DFT results

With DFT (r2SCAN), we obtain for TlAgSe (space group Pnma) an average volume per atom of 24.8 Å³ per atom. As measured, TlAgSe (Pnma) has a volume of 25.11 Å³/atom (diffraction).
Calculations on Ba3NiO5 (space group I4/mcm) with DFT (r2SCAN) yield a bulk modulus B0 of 78 GPa.
With DFT (r2SCAN), we obtain for ZnAuF3 (space group Pmma) a density ρ of 7.16 g/cm³, an E_compound − E_competing phases of 126 meV atom⁻¹ and a cohesive energy of 3.26 eV atom⁻¹.
Calculations on CuMn2O3 (space group P-1) with r2SCAN+U yield a theoretical band-gap energy of 0.92 eV.
With DFT (r2SCAN), we obtain for RhRu2O6 (space group C2/m) an average volume per atom of 10.4 Å³ per atom.
With r2SCAN+rVV10, we obtain for Mg3WP4 (space group P-1) an average volume per atom of 18.5 Å³ per atom.
Calculations on LiCoBr2F (space group C2/m) with r2SCAN+U yield a magnetization M of 0.00 μ_B/atom.
Calculations on ZrSn2O6 (space group P21/c) with r2SCAN+rVV10 yield an average volume per atom of 12.2 Å³ per atom.
With r2SCAN+U+rVV10, we obtain for Bi2FePdO6 (space group Pc) a density ρ of 8.74 g/cm³ and an E_compound − E_competing phases of 34 meV atom⁻¹.
Calculations on InW6O6 (space group P-31m) with DFT (r2SCAN) yield a magnetization M of 0.00 μ_B/atom.
Calculations on B2O3 (space group Imm2) with DFT (r2SCAN) yield a bulk modulus B0 of 156 GPa. In experiments on B2O3 (Cmc21), the bulk modulus is 169 GPa (powder, synchrotron X-ray diffraction in a diamond anvil cell).
Calculations on Ag3AuTe2 (space group I4132) with hybrid DFT (HSE06) yield a theoretical band-gap energy of 0.52 eV. Experimentally, Ag3AuTe2 (I4132) has a band gap of 0.58 eV (cubic petzite, powder, 300 K, UV-Vis-NIR diffuse reflectance).
Calculations on Ta3Bi5 (space group P4/mmm) with r2SCAN+rVV10 yield a ΔEf of 0.04 eV atom⁻¹.
With DFT (r2SCAN), we obtain for Al3NbO6 (space group C2/m) (no spin) a ΔEf of -3.06 eV atom⁻¹.
Calculations on Hg2ZnTe3 (space group Cc) with r2SCAN+rVV10 yield a theoretical band-gap energy of 0.21 eV.
With DFT (r2SCAN), we obtain for GaRuO4 (space group P2/c) a highest magnetic moment on any atom of 1.41 μ_B, a magnetization of 0.00 T and a FM stabilisation energy against the most favourable competing order of -58 meV per magnetic atom.
With r2SCAN+rVV10, we obtain for Y2Te2S (space group Pnma) a density ρ of 5.72 g/cm³, an E_compound − E_competing phases of 81 meV atom⁻¹ and a cohesive energy of 5.21 eV atom⁻¹.
Calculations on InWN3 (space group Cmme) with DFT (r2SCAN) yield a bulk modulus B0 of 121 GPa.
Calculations on CoWO4(CO2) (space group C2/m) with r2SCAN+U+rVV10 yield an average volume per atom of 13.4 Å³ per atom.
Calculations on the (11-20) surface plane of La2CuAlO6 (space group R32) with r2SCAN+U yield a surface energy per unit area of 1.36 J/m2.
Calculations on Sr2Be2Si15 (space group R3) with DFT (r2SCAN) yield a magnetization M of 0.00 μ_B/atom.
Calculations on Sc4TcRuCdAl (space group P4/mmm) with DFT (r2SCAN) yield a shear modulus of 46 GPa and an E-modulus of 121 GPa.
With DFT (r2SCAN), we obtain for ZrNbSi2 (space group P-1) a ΔEf of -0.78 eV atom⁻¹.
Calculations on Cr3O4 (space group I4_1/amd) with r2SCANh yield an average volume per atom of 10.3 Å³ per atom.
Calculations on LaSc2Ge3 (space group Pnma) with DFT (r2SCAN) yield a density ρ of 5.63 g/cm³, an E_compound − E_competing phases of 124 meV atom⁻¹, a cohesive energy of 4.74 eV atom⁻¹ and a total density of states (TDOS) at EF of 0.55 per eV per atom.
Calculations on Hf3MnRuAlO (space group F-43m) with DFT (r2SCAN) yield a highest magnetic moment on any atom of 3.20 μ_B, a magnetization of 0.00 T, a magnitude of the spin polarization at the Fermi level of 0.00 % and a FM stabilisation energy against the most favourable competing order of -17 meV per magnetic atom.
Calculations on GeS2 (space group Pmc2_1) with r2SCAN+rVV10 yield an average volume per atom of 23.0 Å³ per atom. Experimentally, GeS2 (I-42d) has a volume of 22.88 Å³/atom (diffraction).
Calculations on CdTh4Te3 (space group Im-3m) with hybrid DFT (HSE06) yield a theoretical band-gap energy of 0.00 eV.
With DFT (r2SCAN), we obtain for Mg3IrO5 (space group P-1) an average volume per atom of 10.6 Å³ per atom.
With DFT (r2SCAN), we obtain for Li3Mn2Ga2Te7 (space group C2) a ΔEf of -0.68 eV atom⁻¹.
Calculations on Sn2RuSe6 (space group C2/m) with r2SCAN+rVV10 yield a density ρ of 6.38 g/cm³, an E_compound − E_competing phases of 183 meV atom⁻¹, a cohesive energy of 3.61 eV atom⁻¹ and a total density of states (TDOS) at EF of 0.19 per eV per atom.
Calculations on MnTiO2(OH)2 (space group Fdd2) with r2SCAN+U yield a bulk modulus B0 of 108 GPa.